## Ca2Co5Si4 in Fmmm
r²SCAN results
volume: 14.7 Å³ per atom

## F6MoSrTl in P-31c
r²SCAN+U results
volume: 19.4 Å³ per atom

## Ag6P5Sr2 in I4/mmm
r²SCAN results
volume: 19.8 Å³ per atom

## Ba2F2O2Zn in I4/mmm
r²SCAN results
volume: 16.4 Å³ per atom

## Ir3Nb4Pt in P2/m
r²SCAN results
volume: 15.9 Å³ per atom

## Li2AlF6 in P42/mnm
r²SCAN results
volume: 9.9 Å³ per atom

## AmOS in Cmce
r²SCAN results
volume: 17.7 Å³ per atom

## AcGe2Ir3 in P6/mmm
r²SCAN results
volume: 18.2 Å³ per atom

## Bi2CdHfO6 in R3
r²SCAN results
volume: 14.7 Å³ per atom

## AgBr6Ir in C2/m
r²SCAN+rVV10 results
volume: 29.6 Å³ per atom

## K2O9Si3Th in P63/m
r²SCAN results
volume: 15.7 Å³ per atom

## MgZn2-type Au2K
r²SCAN results
volume: 22.8 Å³ per atom
lab value: volume = 22.34 Å³/atom (diffraction)